[r²SCAN] cubic YMnCo4 (space group F-43m): lowest optical phonon at the zone centre (negative if imaginary) = 140.2 cm⁻¹
[r2SCAN+D3(BJ)] rhombohedral titanium(III) bromide (space group R-3): volume = 28 Å³/atom [observed: volume 28.21 Å³/atom (diffraction)]
[HSE] monoclinic iridium dinitride (space group P21/c), -2.4% uniaxial strain along [010]: calculated smallest direct gap = 1.766 eV, energy relative to the unstrained cell = 15.59 meV/atom, uniaxial stress, positive in tension = -23.69 GPa
[HSE] tetragonal LiZn2GaSe4 (space group I-42m): volume = 23 Å³/atom